Computed values

K8Zn4Ge4O15(O2) [P21] by HSE06 => computed bandgap energy 4.6 eV
cubic Laves phase YbIr2 by r2SCAN => volume per atom 18 Å3/atom; vs measured: volume 17.42 Å³/atom (diffraction)
Ni5Ta4O15 [R-3] by r2SCAN => incompressibility 180 GPa
CsPd2Se2 [I4/mmm] by r2SCAN => computed bandgap energy 0.0 eV
Zr3Ta2Zn3C [P63/mcm], (11-20) facet by PBEsol => vacuum work function 4.3 eV
Li12PtMo5O24 [P1] by HSE06 => computed minimum direct band gap 2.81 eV, computed fundamental gap including spin–orbit effects 2.71 eV, mass density 3.39 g/cc, decomposition energy (negative if stable) 77 meV/atom
TlPt2S3 [P-3m1] by r²SCAN+rVV10 => total magnetic moment per atom 0.0 μB/atom
Sc5InN5 [P4/mmm] by r2SCAN => mass density 4.81 g/cc, decomposition energy (negative if stable) 117 meV/atom, E_coh 6.09 eV per atom, N(E_F) 0.08 per eV per atom
Li2Y14SnSi15 [Pmm2] by r2SCAN => modulus of elasticity 139 GPa
PrSbTe [P4/nmm], face: (0 0 1) by r2SCAN => relative area of the {001} form in the equilibrium morphology 38 %
Ag11ScRuO4(PO4)3 [P1] by r2SCAN => elastic shear modulus 11 GPa, modulus of elasticity 32 GPa
LaSnGe [Cmcm], (131) facet by r2SCAN => vacuum work function 3.4 eV